DFT results

Compound & Symmetry & Case & experimental value & Method & Remark & Result \\
\hline
2H-SnS2 & P-3m1 & sheet, 1 layer & SnS2 (P-3m1): electron affinity = 4.2 eV & r2SCAN+rVV10 & - & electron affinity 5.17 eV \\
ordered AlAs0.8Sb0.2 & R3m & substitutional silicon impurity at the aluminum site (Si_Al) (site 1 of 5), 1-in-20 replacement & - & GGA-PBEsol & - & substitutional energy 1.62 eV \\
Cd3Pd & Pm-3m & substitutional iron impurity at the palladium site (Fe_Pd), 1-in-8 replacement & - & r²SCAN & - & density of electronic states g(E) within roughly 0.4 eV on either side of the Fermi level 0.341 states/eV per atom; spin polarization around the Fermi energy -10.19 %; max. atomic spin moment ms 2.922 Bohr magnetons \\
ordered Ga0.5Al0.5N & P3m1 & - & - & HSE06@PBE & - & calculated Eg^dir 3.987 eV \\
copper chromium disulfide (CuCrS2) & R3m & (11-20) slab, film thickness 5.2 Å & - & GGA-PBEsol & - & average distance from each atom to its closest neighbor 2.231 Å; slab thickness between the outermost nuclei 3.691 Å; shortest interatomic distance d_min 2.173 Å \\
SrCaGe & Pnma & (001) surface, 9.2 Å film & - & GGA-PBE & - & surface energy γ 0.59 J/m^2 \\
hexagonal cadmium(II) telluride (11-20) & - & film thickness 11.5 Å & CdTe (P63mc): band gap = 1.47 eV (film, UV-Vis absorption) & PBE0@PBE & - & calculated Eg^dir 2.806 eV \\
MoRu & Pm-3m & - & - & RPBE & - & magnetization M 0.37 Bohr magnetons per atom \\
GaAl3As3Sb & Cm & (010) surface, 4.1 Å film & - & PBE0@PBE & - & calculated band-gap energy 2.99 eV \\
silicon dioxide (SiO2) & C222_1 & (110) slab, film thickness 8.8 Å & bulk SiO2 (amorphous, fused silica): band gap = 9.0 eV (298 K) & HSE06@PBE & - & calculated band-gap energy 4.66 eV \\
YCuCoP2 & I-4m2 & - & - & MACE-MPA-0 (machine-learned potential) & - & bulk modulus K 100 GPa \\
Zr2GeSiO8 & P2/m & - & - & rigid-ion Morse (force field) & doubtful: the cell and its end members may not have kept one structure & mixing enthalpy with respect to P2/m Ge3SiO8 and P2/m Zr3SiO8 23.51 meV per atom \\
3R-MoS2 & R3m & sheet, 3 layers & - & HSE06@PBE & - & calculated band-gap energy 1.51 eV \\
ordered Hf0.5Zr0.5O2 & Pc & - & - & LDA & doubtful: it includes the strain energy of another functional's geometry & formation energy from the elements -3.98 eV per atom \\
CoFeSeTe & Pmm2 & ultrathin sheet, 4L & - & rev-vdW-DF2 & doubtful & density of electronic states g(E) within roughly 0.2 eV on either side of the Fermi level 0.552 states/eV per atom \\
LiZnSb & F-43m & Sn substituting for Sb, 1 in 8 & - & HSE03 & - & calculated largest spacing between adjacent energy levels near the Fermi level 0.991 eV; calculated gap between the highest occupied and lowest unoccupied levels 0.000 eV \\
Ge2Si & I-4m2 & neutral copper in an interstitial position (Cu_i), 30 atoms/cell & - & GGA-PBE & - & maximum host-atom displacement Δr_max 0.038 Å \\
chromium sulfur bromide (CrSBr) & Pmmn & ultrathin sheet, 2L & - & rev-vdW-DF2 & - & average distance from each atom to its closest neighbor 2.422 Å; thickness d from the bottommost to the topmost atom 13.69 Å; average interlayer distance d 8.058 Å \\
PtSeTe & P3m1 & (11-20) surface, 5.9 Å film & - & GGA-PBEsol & - & average distance from each atom to its closest neighbor 2.510 Å; slab thickness between the outermost nuclei 3.731 Å; shortest interatomic distance d_min 2.427 Å \\
Cd3In (10-10) & R-3m & film thickness 3.9 Å & - & GGA-PBE & - & surface energy γ 0.41 J/m^2 \\
HfTiVN3 & P3m1 & - & - & GGA-PBE & doubtful & lattice parameter along the a axis 3.075 Å; unit-cell parameter c 7.375 Å; crystal density 8.779 g cm⁻³; average distance from each atom to its closest neighbor 2.140 Å; shortest interatomic distance d_min 2.105 Å \\
ordered AlP0.5As0.5 & P-4m2 & - & - & LDA & - & lattice parameter along the a axis 3.913 Å; unit-cell parameter c 5.536 Å \\
In3AlGa2P5As & P1 & - & - & GGA-PBE & - & formation energy from the elements -0.33 eV per atom \\
vanadium aluminium carbide MAX phase (11-20) & P6_3/mmc & film thickness 7.2 Å & - & SCAN & - & density of electronic states g(E) within roughly 0.2 eV on either side of the Fermi level 0.616 states/eV per atom \\